Computed values

crystal, symmetry, case, functional, result, expt.
Pb4Sn2Mg2Te7S, P1, -, DFT-r2SCAN, harmonic average of the effective mass of holes over crystal directions 0.195 m₀; Pb2SnMgTe4–Pb2SnMgS4 mixing energy (C2/m endmembers as reference) 9.475 meV per atom, -
NbCrTe5, P21/m, "(100) surface, 8.8 Å film", DFT (LDA), WF 5.02 eV, -
hexagonal Fe1 Sb1 V1, P63/mmc, "(10-10) face, 11.3 Å film", DFT-r2SCAN, WF 4.36 eV, -
orthorhombic Bi2 Ni1 O6, Pnnm, "neutral vacancy on the oxygen sublattice (site 1 of 2), 36-atom cell", DFT-r2SCAN, displacement d_max of the most displaced host atom 0.373 Å, -
orthorhombic N2 O1 Ta1 Y1, Pmc21, "(110) face, 12.5 Å film", HSEsol, calculated lowest direct band-gap energy E_dir 3.492 eV, "bulk N2 O1 Ta1 Y1 (alloy, Pnma): band gap = 2.1 eV (diffuse reflectance)"
tetragonal Nb2 Ta1 W3, P4/mmm, "(110) face, 6.8 Å film", DFT-PBEsol, WF 4.77 eV, -
tetragonal silver indium selenide, -, "silicon dopant on an indium site, 1 in 10", optB86b-vdW, calculated gap between the highest occupied and lowest unoccupied levels 0.000 eV, -
rhombohedral Ni4 Sc3 Y1, R-3m, "neutral vacancy on the yttrium sublattice, 32-atom cell", mTASK, electronic density of states near the Fermi level (within about 0.4 eV) 0.597 states/eV per atom, -
IrGe4, P3121, "Ti substituting for Ir, 1 in 6", DFT-PBEsol, electronic density of states near the Fermi level (within about 0.4 eV) 0.365 states/eV per atom, -
monoclinic Ge4 Sc1 Y1, P2/c, -, DFT (LDA), electronic density of states near the Fermi level (within about 0.4 eV) 0.399 states/eV per atom, -
monoclinic Cu2 Hf1 S3, P21/m, "(100) face, 6.0 Å film", DFT-r2SCAN, ionisation energy 5.02 eV, -
monoclinic Cu1 Mg1 Pd2, C2/m, "lithium dopant on a copper site, 1 in 8", DFT-PBEsol, substitution energy -0.44 eV, -